| Formula | Space group | System | Method | Remark | Result | experiment |
|---|---|---|---|---|---|---|
| CoB | - | (010) film, about 11 Å thick, with P for the outermost B | rSCAN | - | E_vac − E_F 5.24 eV | - |
| LaGaTe3 | #156 | neutral tellurium antisite on the gallium site, 35-atom cell, from the pure elements | MACE-MPA-0 (machine-learned potential) | doubtful: it includes the strain energy of another functional's geometry | E_f 1.23 eV | - |
| Suzuki-type Li6MgCl8 | Fm-3m | neutral Cl vacancy (6-fold site), 30-atom cell | PBE | - | cell spin magnetic moment 1 μB; maximum site-projected spin moment 0.226 μB | - |
| InGaN2 | R3m | (11-20) surface, 10.1 Å film | PBEsol | - | electron affinity (EA) 4.66 eV | - |
| ZrSn2S6 | C2/m | sheet, 1 layer | PBE+D3(BJ) | - | ionisation energy 6.59 eV | - |
| YbSi | #63 | (001) facet, 7.7 Å film | r²SCAN | - | surface energy 1.02 J/m² | - |
| B2 AlPd | #221 | (110) facet, 6.5 Å film | PBEsol | - | DOS near E_F (about ±0.2 eV) 0.417 states/eV per atom | - |
| fergusonite YNbO4 | C2/c | - | PBEsol | - | lattice parameter along the a axis 6.996 Å; unit-cell edge length b 10.91 Å; unit-cell parameter c 5.057 Å; β (conventional cell) 131.3 ° | a = 7.645, b = 10.999, c = 5.317 Å (structure refinement by Weitzel & Schröcke, on the paper's own axes) |